We ran DFT-r2SCAN on Pt3 Ru1 Si4 Zr2 [#115] and found that its shortest Pt–Si bond length is 2.36 Å, its shortest Ru–Si bond length is 2.41 Å and its shortest Zr–Si bond length is 2.91 Å. We ran DFT-r2SCAN on Al2 Ba1 [#227] and found that its CIE L* is 80, its color coordinate a* is 3, its colour coordinate b* is -2 and its CIELAB chroma C* is 3. We ran r²SCAN+rVV10 on 6H-PbI2 [#156] and found that its per-atom electron population of the occupied Pb(6s) states is 2.0, its occupied Pb 6s band centre relative to the VBM is -6.92 eV, its per-atom electron population of the occupied Pb(6p) states is 1.6, its per-atom electron population of the occupied I(5p) states is 5.3 and its occupied I 5p band centre relative to the VBM is -1.56 eV. We ran r²SCAN+rVV10 on Pd1 Pt3 S8 [#166] and found that its hole effective mass in the ab plane is 1.2 m_0 and its mh* along c is 2.3 m_0. We ran DFT-r2SCAN on M23C6-type Mo2Cr21C6 and found that its C local moment is 0.02 Bohr magnetons. When Br8 K3 Ni1 Tl3 [#166] is calculated with r²SCAN+U+rVV10, the magnitude of the Ni spin magnetic moment with spin-orbit coupling is 1.68 Bohr magnetons. When Co(BrO4)2·6H2O [P-3m1] is calculated with r²SCAN+rVV10, the ratio of bulk modulus to shear modulus is 1.70, the longitudinal sound velocity is 3.91 km/s, the shear-wave speed cs is 2.24 km/s, the average acoustic velocity is 2.49 km/s, the ΘD is 348 K and the κ_min is 1.0 W m⁻¹ K⁻¹. When Bi1 Ni1 O6 Pa1 [#149] is calculated with r²SCAN+U, the hole effective mass in the ab plane is 7.3 m_0 and the mh* along c is 6.5 m_0. We ran DFT-r2SCAN on Ge2 Hg1 Np1 O8 [#12] and found that its magnitude of the Np spin magnetic moment with spin-orbit coupling is 0.92 Bohr magnetons. We ran DFT-r2SCAN on Ba2 Fe2 N1 P2 [#12] and found that its conduction-band effective mass normal to the (001) plane is 0.77 m_0, its effective electron mass in the b direction is 1.6 m_0 and its electron effective mass along [100] is 2.1 m_0. When Gd3CoAl3Ge2 [P-62m] is calculated with DFT-r2SCAN, the elastic shear modulus is 69.8 GPa, the elastic modulus is 167 GPa, the Poisson coefficient is 0.19, the calculated density is 7.12 g cm⁻³, the bulk modulus is 90.4 GPa and the universal anisotropy factor AU is 0.39. When Al3 Pd4 Zr1 [#166] is calculated with DFT-r2SCAN, the hyperbolic window width is 0.00 eV and the mean imaginary part of the interband dielectric function from 800 to 2500 nm is 35. We ran r²SCAN+rVV10 on C15H10Cl2N2O2 [#2] and found that its formation energy from the elements is -0.1 eV per atom. We ran r²SCAN+rVV10 on Sr4P3 [I-43d] and found that its shortest Sr–P bond length is 3.06 Å. We ran DFT-HSE06 on rhombohedral Cs4PbBr6 and found that its calculated minimum direct energy gap is 4.72 eV, its calculated Eg^SOC is 3.95 eV and its calculated minimum vertical band gap in the presence of SOC is 3.95 eV. Experiment gives it an optical gap of 3.6 eV (powder, 295 K, diffuse reflectance) and an optical gap of 3.94 eV (single crystal, 295 K, optical absorption). We ran DFT-r2SCAN on Cr1 Ga1 Mn1 Rh1 [#216] and found that its Cr local moment is -2.99 Bohr magnetons, its Mn local moment is 3.77 Bohr magnetons, its Rh local moment is 0.36 Bohr magnetons and its Ga local moment is 0.03 Bohr magnetons.